{"formula": "Cr₂SeO₅", "sg": "C2/m, #12", "xc": "PBE+U", "cell volume per atom [Å³/atom]": 14.7}
{"formula": "NbS2", "sg": "P-3m1", "xc": "GFN1-xTB (tight binding)", "cell volume per atom [Å³/atom]": 15.3}
{"formula": "CsCl-type PdLi", "sg": "Pm3̄m, #221", "measured": "volume = 13.31 Å³/atom (diffraction)", "xc": "LDA", "cell volume per atom [Å³/atom]": 12.1}
{"formula": "CuPt-ordered Ga₂PAs", "xc": "PBE", "cell volume per atom [Å³/atom]": 22.3}
{"formula": "Mo₄Te₃", "sg": "R3̄m, #166", "xc": "LDA", "cell volume per atom [Å³/atom]": 19.3}
{"formula": "HgTe", "sg": "F-43m", "measured": "volume = 34.01 Å³/atom (diffraction)", "xc": "r²SCAN+D3(BJ)", "cell volume per atom [Å³/atom]": 34.9}
{"formula": "AlGaP₂", "sg": "P3m1, #156", "xc": "LDA", "cell volume per atom [Å³/atom]": 20.1}
{"formula": "Cd₂Ni₃Co₃C₂", "sg": "Pmmm, #47", "xc": "LDA", "cell volume per atom [Å³/atom]": 10.6}